{"compound": "YSc2InN4", "space_group": "P2/m", "method": "PET-MAD-S 1.6 (machine-learned potential)", "bulk elastic modulus [GPa]": 176}
{"compound": "LuSc2N3", "space_group": "Immm", "method": "MACE-MPA-0 (machine-learned potential)", "bulk elastic modulus [GPa]": 193}
{"compound": "Al4SbPAs2", "space_group": "Pm", "method": "PBEsol", "bulk elastic modulus [GPa]": 69}
{"compound": "Ti5CN4", "space_group": "C2/m", "method": "MACE-MPA-0 (machine-learned potential)", "bulk elastic modulus [GPa]": 265}
{"compound": "L10 PtHg", "method": "PBE", "bulk elastic modulus [GPa]": 147}
{"compound": "Sr3HfF10", "space_group": "Pmmm", "method": "SevenNet-0 (machine-learned potential)", "bulk elastic modulus [GPa]": 76}
{"compound": "Ge5Si7", "space_group": "Pmm2", "method": "PET-OMAD-S (machine-learned potential)", "bulk elastic modulus [GPa]": 79}
{"compound": "wurtzite CdSe", "space_group": "P63mc", "method": "PBEsol", "bulk elastic modulus [GPa]": 53, "observed": "bulk modulus = 53 GPa (wurtzite)"}